DFT results

crystal & symmetry & system & observed & theory & result \\
\hline
RhCoPt$_2$ intermetallic & C2/m, No. 12 & -2% uniaxial strain along [001] & - & PBEsol & length of lattice vector a 8.940 Å; b-axis lattice constant 2.717 Å; c-axis length 4.568 Å; mass density 16.81 g/cc; average nearest-neighbor distance 2.648 Å; minimum distance from Pt to its nearest neighbors 2.639 Å \\
Sb$_6$SSe$_2$Te$_6$ & - & isolated sheet & - & PBE & length of lattice vector a 7.286 Å; average nearest-neighbor distance 2.933 Å; vertical height h between the lowest and highest atoms 7.298 Å \\
Ba$_4$Ni$_2$In$_2$O$_9$ (barium nickel indium oxide) & Fmmm, No. 69 & - & - & PBE+U & length of lattice vector a 8.445 Å; b-axis lattice constant 8.656 Å; c-axis length 15.88 Å \\
FeCoB$_2$ (iron cobalt boride) & Pmn2$_1$, No. 31 & -0.5% biaxial strain in the (010) plane & - & PBE & length of lattice vector a 2.976 Å; b-axis lattice constant 5.349 Å; c-axis length 3.939 Å; mass density 7.225 g/cc; average nearest-neighbor distance 1.955 Å; minimum distance from Fe to its nearest neighbors 2.123 Å \\
Li$_2$CuO$_2$ (lithium copper oxide) & C2/c, No. 15 & - & Li2CuO2 (Immm): density 3.68 g/cm³ (single crystal, X-ray diffraction) & LDA & length of lattice vector a 4.707 Å; b-axis lattice constant 8.981 Å; c-axis length 4.633 Å; mass density 3.790 g/cc; average nearest-neighbor distance 1.866 Å; ∠(a, c) of the conventional cell 101.7 degrees \\
ZrTa$_4$C$_5$ (zirconium tantalum carbide) & C2/m, No. 12 & +1.6% biaxial strain in the (001) plane & - & r2SCAN & length of lattice vector a 10.74 Å; b-axis lattice constant 3.236 Å; c-axis length 7.777 Å; mass density 12.40 g/cc; average nearest-neighbor distance 2.231 Å; minimum distance from Zr to its nearest neighbors 2.293 Å \\
VCo2Ge & Fm-3m & at 12 GPa & - & PBEsol & length of lattice vector a 5.599 Å; mass density 9.134 g/cc; average nearest-neighbor distance 2.425 Å; minimum distance from Ge to its nearest neighbors 2.425 Å; maximum first-shell Ge–neighbour separation r$_{max}$ 2.425 Å; ΔV/V -4.729 % \\
double perovskite WCa$_3$O$_6$ & - & +0.8% biaxial strain in the (001) plane & WCa3O6 (P21/c): a = 5.54, b = 5.79 Å (powder XRD, on the paper's own axes) & PBE & length of lattice vector a 5.627 Å; b-axis lattice constant 5.912 Å; c-axis length 9.779 Å; mass density 4.968 g/cc; average nearest-neighbor distance 2.063 Å; minimum distance from O to its nearest neighbors 1.940 Å \\
monoclinic CdZn$_3$SO$_3$ & Pm & +0.75% biaxial strain in the (001) plane & - & PBEsol & length of lattice vector a 5.514 Å; b-axis lattice constant 3.490 Å; c-axis length 6.175 Å; mass density 5.434 g/cc; average nearest-neighbor distance 2.029 Å; minimum distance from Cd to its nearest neighbors 2.173 Å \\
ZrSrO$_2$I$_2$ & P4mm, No. 99 & - & - & PBE+D3(BJ) & length of lattice vector a 3.852 Å; c-axis length 9.360 Å; mass density 5.557 g/cc; average nearest-neighbor distance 2.570 Å \\
Zr$_3$Hf$_4$C$_3$N$_4$ & I4mm, No. 107 & - & - & PBE & length of lattice vector a 3.259 Å; c-axis length 32.30 Å; mass density 10.45 g/cc; average nearest-neighbor distance 2.287 Å \\
VRb$_2$PAs & Immm, No. 71 & at 3 GPa & - & PBEsol & length of lattice vector a 4.658 Å; b-axis lattice constant 4.809 Å; c-axis length 11.10 Å; mass density 4.380 g/cc; average nearest-neighbor distance 2.706 Å; minimum distance from V to its nearest neighbors 2.329 Å \\
GaIn$_6$Te$_6$Se & R3m, No. 160 & +1% biaxial strain in the (0001) plane & - & PBEsol & length of lattice vector a 4.332 Å; c-axis length 72.73 Å; mass density 6.756 g/cc; average nearest-neighbor distance 3.020 Å; minimum distance from Se to its nearest neighbors 2.882 Å; maximum first-shell Se–neighbour separation r$_{max}$ 2.894 Å \\
CoCa$_2$AsO$_6$ & C2/m, No. 12 & - & - & PBE+U & length of lattice vector a 9.117 Å; b-axis lattice constant 5.419 Å; c-axis length 5.476 Å; ∠(a, c) of the conventional cell 125.6 degrees \\
HfTiO4 & C2/m & +3% biaxial strain in the (001) plane & unstrained HfTiO4 (Pbcn): density 7.21 g/cm³ & PBEsol & length of lattice vector a 13.02 Å; b-axis lattice constant 3.979 Å; c-axis length 6.650 Å; mass density 5.872 g/cc; average nearest-neighbor distance 1.928 Å; minimum distance from Ti to its nearest neighbors 1.741 Å \\
Ti$_2$MoN$_3$ (titanium molybdenum nitride) & P$\bar{3}$m1, No. 164 & at 3 GPa & - & PBEsol & length of lattice vector a 2.946 Å; c-axis length 7.473 Å; mass density 6.910 g/cc; average nearest-neighbor distance 2.096 Å; minimum distance from Mo to its nearest neighbors 2.154 Å; maximum first-shell Mo–neighbour separation r$_{max}$ 2.154 Å \\
La$_2$ScTiO$_6$ (lanthanum scandium titanium oxide) & Fm$\bar{3}$m, No. 225 & - & - & PBEsol & length of lattice vector a 7.934 Å; mass density 6.206 g/cc; average nearest-neighbor distance 2.122 Å \\
ordered Ni$_2$Ge$_{0.75}$Si$_{0.25}$ & Pmm2, No. 25 & - & - & r2SCAN & length of lattice vector a 3.956 Å; b-axis lattice constant 5.011 Å; c-axis length 6.843 Å; mass density 8.759 g/cc; average nearest-neighbor distance 2.342 Å \\
Al$_7$PAs$_6$ & Imm2, No. 44 & -0.5% biaxial strain in the (001) plane & - & PBE & length of lattice vector a 4.015 Å; b-axis lattice constant 28.09 Å; c-axis length 5.725 Å; mass density 3.443 g/cc; average nearest-neighbor distance 2.452 Å; minimum distance from As to its nearest neighbors 2.470 Å \\
Mo$_3$S$_4$Te$_2$ & - & isolated sheet, +0.8% uniaxial strain along a shortest lattice vector & - & PBEsol & length of lattice vector a 3.280 Å; b-axis lattice constant 16.76 Å; average nearest-neighbor distance 2.457 Å; vertical height h between the lowest and highest atoms 3.513 Å; minimum distance from Mo to its nearest neighbors 2.372 Å; maximum first-shell Mo–neighbour separation r$_{max}$ 2.699 Å \\
SnSSe & P2$_1$/m, No. 11 & -1.6% biaxial strain in the (100) plane & - & PBE+D3(BJ) & length of lattice vector a 5.999 Å; b-axis lattice constant 3.697 Å; c-axis length 6.389 Å; mass density 5.385 g/cc; average nearest-neighbor distance 2.617 Å; minimum distance from Sn to its nearest neighbors 2.580 Å \\
NbHfLaKO$_6$ & F$\bar{4}$3m, No. 216 & at 3 GPa & - & PBEsol & length of lattice vector a 8.053 Å; mass density 6.938 g/cc; average nearest-neighbor distance 2.163 Å; minimum distance from Hf to its nearest neighbors 2.041 Å; maximum first-shell Hf–neighbour separation r$_{max}$ 2.041 Å; ΔV/V -1.514 % \\
CoNi7Si3Ge & Pm & +1.2% uniaxial strain along [001] & - & PBEsol & length of lattice vector a 4.923 Å; b-axis lattice constant 3.689 Å; c-axis length 7.154 Å; mass density 8.010 g/cc; average nearest-neighbor distance 2.309 Å; minimum distance from Co to its nearest neighbors 2.289 Å \\
KLi3GeO4 & P-1 & -0.5% biaxial strain in the (001) plane & - & PBEsol & length of lattice vector a 5.453 Å; b-axis lattice constant 5.953 Å; c-axis length 6.734 Å; mass density 3.266 g/cc; average nearest-neighbor distance 1.923 Å; minimum distance from Ge to its nearest neighbors 1.766 Å \\